Computed values

Experimentally, C13H6Cl2N3O2 (P21/c) has a = 7.134 Å (single crystal, 293 K, single-crystal X-ray diffraction, on the paper's own axes).
Q: What does HSE06+D3 give for C13H6Cl2N3O2 in P21/c?
A: The a-axis lattice constant is 7.110 Å, the lattice parameter b is 15.80 Å, the unit-cell parameter c is 12.58 Å, the density ρ is 1.609 g/cm3, the average nearest-neighbor distance is 1.207 Å and the β angle of the conventional unit cell is 116.3 deg.

Q: What does rVV10 give for triclinic C$_{2}$H$_{6}$N$_{10}$S$_{2}$ in P$\bar{1}$, no. 2?
A: The volume per atom is 10.6 Å^3/atom.

Q: What does rev-vdW-DF2 give for monoclinic ordered GaI$_{0.5}$Br$_{0.5}$ in C2/m, no. 12?
A: The formation energy per atom is -0.63 eV atom⁻¹.

Task: estimate the SevenNet-0 (machine-learned potential) result for trigonal InAl$_{3}$N$_{3}$Sb in P3m1, no. 156 (remark: doubtful: it includes the strain energy of another functional's geometry).
Answer: formation energy per atom -0.87 eV atom⁻¹

Q: What does SG4 give for hexagonal Zr$_{6}$CuTe$_{2}$ in P$\bar{6}$2m, no. 189?
A: The DOS within ~0.2 eV of E$_{F}$ is 0.559 states/eV per atom.

Task: estimate the rVV10 result for monoclinic HfZrVTe$_{6}$ in Cm, no. 8 (spins alternating (010) planes).
Answer: volume per atom 29.9 Å^3/atom

Task: estimate the SOGGA result for tetragonal Zr$_{4}$TaN$_{4}$ in I4/m, no. 87.
Answer: reflectivity at 589 nm 62.35 %, n(589 nm) 2.820, imaginary refractive index (589 nm) 3.920, n(193 nm) 2.263 and imaginary refractive index (193 nm) 1.667

Q: What does PET-OMat-S (machine-learned potential) give for tetragonal Sc$_{2}$MnRuCo$_{4}$C$_{2}$ in I4/mmm, no. 139?
A: The Hill-averaged shear modulus G$_{H}$ is 105.8 GPa, the E$_{Hill}$ is 268.3 GPa, the stiffness matrix element C11 is 309.1 GPa, the stiffness matrix element C12 is 147.5 GPa, the stiffness matrix element C13 is 100.2 GPa and the stiffness matrix element C33 is 423.3 GPa.